Simulation summary

| compound | symmetry | case | observed | theory | remark | average volume per atom [Å³ per atom] |
|---|---|---|---|---|---|---|
| MoGaOI₄ | C2 | - | - | rVV10 | - | 31 |
| Sc₄As₃S | Cmmm | - | - | HISS | - | 20 |
| CdGeBr₄ | C2/m | - | - | r2SCAN+rVV10 | - | 29 |
| HfTaNbC₂ | Imm2 | -2% (001) biaxial strain | - | r2SCAN | - | 13 |
| KBaGaO3 | C2/m | - | - | r2SCAN | - | 19 |
| ordered K₀.₅Li₀.₅NbO₃ | R3 | - | - | MACE-MPA-0+D3(BJ) (machine-learned potential) | - | 13 |
| SrAuZn₃ | I4mm | - | - | PET-OMAD-S (machine-learned potential) | - | 20 |
| ordered Zr₀.₂₅Ti₀.₇₅Sb₀.₅P₀.₅ | P3m1 | - | - | MS-B86bl | - | 19 |
| HfPtS4 | P-3m1 | -2% biaxial strain in the (0001) plane | - | optB88-vdW | - | 20 |
| Ti₃Ga | Pmmn | - | Ti3Ga (P63/mmc): volume 16.54 Å³/atom (diffraction) | LDA | - | 15 |
| Sr₂PtAl | Amm2 | - | - | BEEF-vdW | - | 31 |
| BN | R3m | - | BN (F-43m): volume 5.91 Å³/atom (diffraction) | r2SCAN | - | 6 |
| Sc₆Sn₂SiTe₃ | C2/m | - | - | HSE06 | - | 25 |
| Au₄Ni₃ | I4/mmm | - | - | r2SCAN | - | 15 |
| Ti₂WIn | P4/mmm | +1% uniaxial deformation along [110] | - | HSE06 | - | 17 |
| Be₃ZnSeTe₃ | Pm | +2% (100) biaxial strain | - | PBEsol | - | 23 |
| NaLi2Bi | Immm | - | - | PBEsol | - | 21 |
| Mg3Zr2 | R-3m | - | - | PET-MAD-S 1.6 (machine-learned potential) | - | 23 |
| Na₃In₃SeS₅ | P31m | at a pressure of 2 GPa | - | r2SCAN | - | 21 |
| AgCuHgGeS₄ | I4̄ | - | - | PBEsol | - | 21 |
| Pb2Hg2Se3Te | P3m1 | - | - | r2SCAN | - | 35 |
| ordered Mg₀.₂₅Zn₁.₇₅SO | Cm | - | - | SevenNet-l3i5 (machine-learned potential) | - | 16 |
| Sr4Ir4CdInSi2 | I4mm | - | - | OFR2 | - | 24 |
| TiNi₂ | Cmcm | -1% uniaxial deformation along [010] | - | HSE06 | doubtful | 12 |
| Gd₂In | P6₃/mmc | - | volume 28.57 Å³/atom (diffraction) | HSE06 | - | 29 |
| Sn2Si5C | Cmm2 | - | - | LAK | - | 21 |
| BaScLiSSe₂ | Cmcm | +1% (100) biaxial strain | - | HSE06 | - | 24 |
| zincblende Si₀.₅Ge₀.₅ | - | +1.2% (110) biaxial strain | - | GFN1-xTB (tight binding) | - | 24 |
| Y₂WN₄ | Fddd | - | - | vdW-DF2 | - | 16 |
| ordered HgPbAs₀.₅PSb₀.₅ | C2 | - | - | LDA | - | 29 |
| Y₂In₂BN₅ | R3̄m | - | - | PET-OMAD-S (machine-learned potential) | - | 12 |
| ordered Mg₀.₄Zn₀.₆Te | Imm2 | - | - | PET-OMAD-S (machine-learned potential) | - | 30 |